{"compound": "ordered Hg0.5Zn0.5Se", "space_group": "P3m1, #156", "method": "DFT (PBE)", "bulk elastic modulus [GPa]": 48}
{"compound": "Hf2PbSrO6", "space_group": "Fm-3m, #225", "method": "DFT (PBEsol)", "bulk elastic modulus [GPa]": 179}
{"compound": "ordered InP0.5Sb0.5", "space_group": "P-4m2, #115", "method": "DFT (PBEsol)", "bulk elastic modulus [GPa]": 53}
{"compound": "B1 AlN", "method": "DFT (PBEsol)", "bulk elastic modulus [GPa]": 264, "measured": "bulk modulus 295 GPa (powder, diamond anvil cell equation of state)"}
{"compound": "InNi2Sb", "space_group": "Immm, #71", "method": "PET-OMat-S (machine-learned potential)", "bulk elastic modulus [GPa]": 104}
{"compound": "MgZnSe2", "space_group": "R3m", "method": "PET-MAD-S 1.6 (machine-learned potential)", "bulk elastic modulus [GPa]": 53}
{"compound": "Hf2PbBaO6", "space_group": "P4/mmm, #123", "method": "DFT (PBEsol)", "bulk elastic modulus [GPa]": 179}
{"compound": "zinc-blende ZnS", "space_group": "F-43m, #216", "method": "DFT (PBEsol)", "bulk elastic modulus [GPa]": 78, "measured": "bulk modulus 77.1 GPa (sphalerite, 298 K, adiabatic, from single-crystal constants)"}